{"formula": "InC", "sg": "P6_3mc, No. 186", "case": "keeping the InN lattice", "xc": "SevenNet-0 (machine-learned potential)", "lowest optical phonon at the zone centre (negative if imaginary) [cm⁻¹]": 45.49}
{"formula": "CuPt-ordered InGaSb2", "sg": "R3m, No. 160", "case": "(0001) in-plane biaxial strain of -1.2%", "xc": "PBE", "energy relative to the unstrained cell [meV/atom]": 2.754, "mean in-plane stress, positive in tension [GPa]": -1.094}
{"formula": "Co5Ge2Si3", "sg": "P4/mmm, No. 123", "case": "(001) in-plane biaxial strain of +1.5%", "xc": "PBEsol", "lattice constant a [Å]": 2.791, "lattice constant c [Å]": 14.31, "density [g/cm³]": 7.811, "mean distance to the nearest neighbour [Å]": 2.405, "shortest distance from Si to its first shell of neighbours [Å]": 2.355, "longest distance from Si to its first shell of neighbours [Å]": 2.411}
{"formula": "Cs2PbF6", "sg": "Fm-3m, No. 225", "case": "at a pressure of 2 GPa", "xc": "PBE", "remark": "doubtful", "hole mass (harmonic mean over directions) [m_e]": 5.675}
{"formula": "WZrS4", "case": "sheet", "xc": "r2SCAN", "density of states within about 0.2 eV of the Fermi level [states/eV per atom]": 0.495}
{"formula": "FeCoNi2", "sg": "C2/m, No. 12", "xc": "SevenNet-l3i5 (machine-learned potential)", "formation energy [eV/atom]": -0.1}
{"formula": "Ag3CuSn4", "sg": "P-3m1", "xc": "PBE", "density [g/cm³]": 7.873, "mean distance to the nearest neighbour [Å]": 2.767, "lattice constant a [Å]": 4.364, "lattice constant c [Å]": 11.02, "mean distance from the Ag site to its 8 nearest neighbours [Å]": 2.877}
{"formula": "Cs2S", "sg": "P63/mmc", "lab value": "Cs2S (Pnma): volume = 39.93 Å³/atom (diffraction)", "xc": "SevenNet-l3i5 (machine-learned potential)", "volume [Å³/atom]": 40}